First-principles data

crystal, space group, system, functional, remark, result, experimental value
Ir3NiSi8, Pmmm, -, PBE, -, volume 15.0 Å³/atom, -
Al3NP2, "I-4m2, #119", -, PBE, -, density 2.589 g/cm³; mean distance to the nearest neighbour 2.178 Å; lattice constant a 3.653 Å; lattice constant c 15.08 Å; mean distance from the P site to its 4 nearest neighbours 2.328 Å, -
Hg3Zn3SeTe5, "P3m1, #156", +1.5% biaxial strain parallel to (0001), r²SCAN, -, strain normal to the (0001) plane -0.954 %, -
MgSiAs2O8, "Amm2, #38", under uniaxial strain of -1% in the [010] direction, r²SCAN, -, lattice constant a 5.805 Å; lattice constant b 6.331 Å; lattice constant c 7.256 Å; density 4.112 g/cm³; mean distance to the nearest neighbour 1.713 Å; shortest distance from Si to its first shell of neighbours 1.797 Å, -
α-Sn2P2O7, "P2_1/c, #14", -, PBEsol, -, lattice constant a 5.204 Å; lattice constant b 9.708 Å; lattice constant c 7.254 Å; density 4.105 g/cm³; mean distance to the nearest neighbour 1.640 Å; β of the conventional cell 114.7 °, "Sn2P2O7 (amorphous): density = 4.009 g/cm³ (289.6 K, amorphous powder)"
Cd5HgS6, "P3m1, #156", constrained to the Cd5HgSe6 lattice, HSE06+D3(BJ)-ATM, -, theoretical band gap 1.39 eV, -
Ru11Rh, "Amm2, #38", +2.4% biaxial strain parallel to (010), r²SCAN, -, longest distance from Rh to its first shell of neighbours 2.777 Å; strain normal to the (010) plane -1.360 %, -
W2Se3Te, -, "two-dimensional structure, +0.75% in-plane uniaxial strain perpendicular to the shortest lattice vector", r²SCAN, -, theoretical band gap 1.49 eV, -
InGaNSb, "R3m, #160", +2.4% biaxial strain parallel to (0001), MACE-MPA-0 (machine-learned potential), -, "energy relative to the unstrained cell 7.250 meV/atom; mean in-plane stress, positive in tension 2.176 GPa", -
W, Im-3m, -, LDA, -, density of states within about 0.2 eV of the Fermi level 0.469 states/eV per atom; mean Fermi velocity 8.372 10⁵ m/s; shear modulus (Hill average) 158.2 GPa; Young's modulus (Hill average) 410.3 GPa; elastic constant C11 563.9 GPa; elastic constant C12 221.7 GPa, "shear modulus = 150 GPa, Young's modulus = 411 GPa (bcc), C11 = 517 GPa (bcc, single crystal), C12 = 198 GPa (cubic, single crystal, 293 K)"
SnPbO2, "P4mm, #99", -3% biaxial strain parallel to (001), PBE, -, theoretical band gap 0.21 eV, -
Pd2Si, "Fm-3m, #225", -, PET-OMat-S (machine-learned potential), -, volume 15.6 Å³/atom, Pd2Si (P-62m): volume = 13.94 Å³/atom (diffraction)
Ti8C5, "R-3m, #166", -1.2% biaxial strain parallel to (0001), PBE, -, theoretical band gap 0.00 eV, -
K2TaBiO6, Fm-3m, -, MACE-MPA-0 (machine-learned potential), -, volume 14.3 Å³/atom, -
Ti, Im-3m, -, PBE, doubtful: the cell is unstable against strain in DFT, elastic constant C11 90.22 GPa; elastic constant C12 115.9 GPa; elastic constant C44 39.86 GPa, -
BaSrZr2O6, "R3m, #160", -, rigid-ion Morse (force field), doubtful; without LO-TO splitting, highest zone-center phonon 956 cm-1, -
WMoS2Se2, "P3m1, #156", -2.4% biaxial strain parallel to (0001), PET-OMat-S+D3(BJ) (machine-learned potential), -, "energy relative to the unstrained cell 16.94 meV/atom; mean in-plane stress, positive in tension -6.341 GPa", -
MgFeF4, "Cmmm, #65", under uniaxial strain of -2.25% in the [001] direction, PBEsol, -, lattice constant a 6.731 Å; lattice constant b 6.905 Å; lattice constant c 2.958 Å; density 3.772 g/cm³; mean distance to the nearest neighbour 1.995 Å; shortest distance from Fe to its first shell of neighbours 2.046 Å, -
HfPtSe3Te, -, "sheet, +0.8% biaxial strain in its plane", LDA, doubtful: the gap is so narrow that the bands may be crossed or inverted, theoretical smallest direct gap 0.262 eV, -
Pt2Al3, "P-3m1, #164", -2.4% biaxial strain parallel to (0001), PBEsol, -, volume 15.4 Å³/atom, -
ZnSiO3, "C2/m, #12", -, rigid-ion Morse (force field), without LO-TO splitting, highest zone-center phonon 932 cm-1, -
CrBO3, "R-3c, #167", -, PET-OMat-S (machine-learned potential), -, lowest optical phonon at the zone centre (negative if imaginary) 229.6 cm⁻¹, -
Ti7IrSi8, "Pm, #6", -0.5% biaxial strain parallel to (001), PBEsol, -, volume 14.3 Å³/atom, -
InBr, Cmcm, -, LDA, -, volume 29.1 Å³/atom, volume = 32.67 Å³/atom (diffraction)
GaCo6InN2, "P4/mmm, #123", -, PBEsol, -, density of states within about 0.2 eV of the Fermi level 0.761 states/eV per atom; spin polarisation near the Fermi level -20.71 %; largest spin moment on one atom 0.767 μB, -
Cs2HfCl3I3, R3m, -, PBE, -, hole mass (harmonic mean over directions) 0.891 m_e, -
Al2Cu, "P-3m1, #164", +2.4% biaxial strain parallel to (0001), RPBE, -, density of states within about 0.2 eV of the Fermi level 0.246 states/eV per atom, -
BaNCSCl, P21/m, "+3% uniaxial strain along [010], other dimensions held", PBE, -, lowest optical phonon at the zone centre (negative if imaginary) 54.03 cm⁻¹; mean electronic relative permittivity 3.247; long-wavelength refractive index (mean over directions) 1.802, -
Ga2TeSe, P3m1, +0.8% biaxial strain in the (0001) plane, MACE-MPA-0+D3(BJ) (machine-learned potential), -, volume 27.1 Å³/atom, -
Ba3HfTi2O9, "Amm2, #38", under uniaxial strain of +2.4% in the [001] direction, optB88-vdW, -, theoretical smallest direct gap 3.008 eV, -
SrBaRu2O6, "Fm-3m, #225", at 2 gigapascals, PBE, -, magnetic moment 0.35 μB/atom, -
CaCd2As2, P-3m1, -1.5% biaxial strain in the (0001) plane, SevenNet-0 (machine-learned potential), without LO-TO splitting, highest zone-center phonon 162 cm-1, -